DFT results

formula & symmetry & theory & remark & formation energy [eV/atom] & experiment \\
\hline
D022 NbGa3 & - & DFT-PBEsol & - & -0.37 & - \\
HfNbCN & I4_1md, tetragonal & PET-OMat-S (machine-learned potential) & - & -1.12 & - \\
In2GaP3 & I-4m2 & PET-OMat-S (machine-learned potential) & - & -0.27 & - \\
RuIrSi2 & P4/mmm, tetragonal & DFT (LDA) & doubtful: it includes the strain energy of another functional's geometry & -0.52 & - \\
B2 MgSc & Pm-3m & DFT-PBE & - & -0.04 & - \\
Ta2NbN3 & P-6m2, hexagonal & DFT-r2SCAN & - & -1.34 & - \\
rutile-type SiO2 & - & DFT-PBEsol & - & -2.81 & formation enthalpy -874.4 kJ/mol (stishovite, 298 K) \\
Pb2CdSTe2 & P-3m1 & DFT-r2SCAN & - & -0.53 & - \\
B4PN3 & Cm, monoclinic & DFT-PBE & doubtful: it includes the strain energy of another functional's geometry & -0.53 & - \\
PtAg3 & Pmmm & DFT (LDA) & - & 0.01 & - \\
Li2ZnGe & F-43m, cubic & BLYP & - & -0.34 & - \\
InB2N2P & P3m1, trigonal & DFT-PBEsol & - & -0.15 & - \\
NbTaMo & I4mm, tetragonal & SevenNet-l3i5 (machine-learned potential) & - & -0.10 & - \\
Nb3VFe4Sb4 & P-43m, cubic & DFT-PBEsol & - & -0.37 & - \\
TiHfCO & P4/mmm, tetragonal & SevenNet-0 (machine-learned potential) & - & -1.65 & - \\
TaWN & P3m1, trigonal & DFT-PBEsol & - & -0.46 & - \\
ordered Hf0.5Zr1.5AlC & P3m1, trigonal & DFT-PBE & - & -0.73 & - \\
cubic perovskite CaNiH3 & - & DFT-r2SCAN & - & -0.52 & - \\
Mg6Bi3Sb & Cm & PET-OMAD-S (machine-learned potential) & - & -0.27 & - \\
rock-salt ScP & - & DFT (LDA) & - & -1.60 & formation enthalpy -343 kJ/mol (298 K, Knudsen effusion at 1767-2209 K) \\
Li2AgGe & F-43m & DFT-PBEsol & - & -0.34 & - \\
Ta2Be & I4/mcm, tetragonal & MACE-MPA-0 (machine-learned potential) & - & -0.19 & - \\
Mo2CAl & P-6m2 & DFT-PBEsol & - & -0.12 & - \\
GeP3 & R-3m & PBE+rVV10L & - & -0.03 & - \\